First-principles data

- hexagonal Mg3Au (space group P63/mmc): DFT (PBE) cell volume per atom 20.5 A^3/atom; vs expt.: volume 19.72 Å³/atom (diffraction)